Calculated properties

Q: What does r²SCAN give for a (101) slab of monoclinic Sc4CN in C2/m, No. 12?
A: The WF is 2.79 eV.

Q: What does r2SCAN+U give for cubic LaMn3Fe4O12 in Im-3, No. 204?
A: The largest atom-resolved magnetic moment is 3.95 Bohr magnetons, the saturation magnetisation μ_0M_s is 0.00 T and the energy advantage of parallel spin alignment over the best alternative arrangement is -130 meV per magnetic atom.

Q: What does r²SCAN give for orthorhombic RbLaF4 in Pnma, No. 62?
A: The elongation of the crystal's equilibrium form is 1.02, the flatness of the Wulff construction is 1.207, the Wulff area fraction of the main facet family is 34 %, the surface energy weighted by Wulff facet area fractions is 0.46 J m-2, the formation energy of a 5-nanometer particle is -3.944 eV per atom and the particle sphericity from the Wulff construction is 0.93.

Q: What does r²SCAN give for orthorhombic Zr4CN3 in Cmmm, No. 65?
A: The net magnetic moment μ is 0.00 μB/atom.

Q: What does RPBE give for a (101) slab of tetragonal ZrAuZn4 in I-4m2, No. 119?
A: The DFT (RPBE) adsorption energy for N* is -0.57 eV.

Task: estimate the r²SCAN result for a (100) slab of cubic Ba4O3 in Pm-3m, No. 221.
Answer: surface energy per unit area 0.29 J m-2

Task: estimate the r²SCAN result for orthorhombic V2Al in Fmmm, No. 69.
Answer: V/N 13.9 A^3/atom

Task: estimate the r²SCAN result for a (010) slab of double perovskite Sr2ZnUO6.
Answer: surface energy per unit area 0.87 J m-2

Q: What does r²SCAN give for a (21-32) slab of hexagonal SrPt3Cu2 in P6/mmm, No. 191?
A: The WF is 4.14 eV.

Q: What does r2SCAN+U give for triclinic Nd4NiMn3O12 in P-1, No. 2?
A: The bulk modulus K is 169 GPa.

Task: estimate the r²SCAN result for thortveitite-type Co2P2O7.
Answer: net magnetic moment μ 0.00 μB/atom

Task: estimate the r²SCAN result for Li at infinite dilution in rhombohedral Mo3N2 in R-3m, No. 166.
Answer: solution energy of Li on the Mo site -1.22 eV, enthalpy of solution of Li substituting for Mo at the solubility limit 0.24 eV and volume change per Li atom substituting for Mo -2.3 Å³

Task: estimate the HSE06+D3 result for As2S3 in P-1.
Answer: enthalpy of formation -0.12 eV per atom
As measured, As2S3 (orpiment, P21/c) has a formation enthalpy of -91.6 kJ/mol, or -0.19 eV/atom (298.15 K).

Q: What does r²SCAN give for Sc3TaN4 in R-3m?
A: The net magnetic moment μ is 0.00 μB/atom.

Q: What does r²SCAN give for Na7LiSr8Mn8H48 in Cm?
A: The modulus of elasticity in shear is 22 GPa and the E is 56 GPa.

Task: estimate the r2SCAN+rVV10 result for monoclinic SmTiO3Cl in C2/m, No. 12.
Answer: V/N 15.3 A^3/atom
In experiments on SmTiO3Cl (C2/m), the volume is 15.44 Å³/atom (diffraction).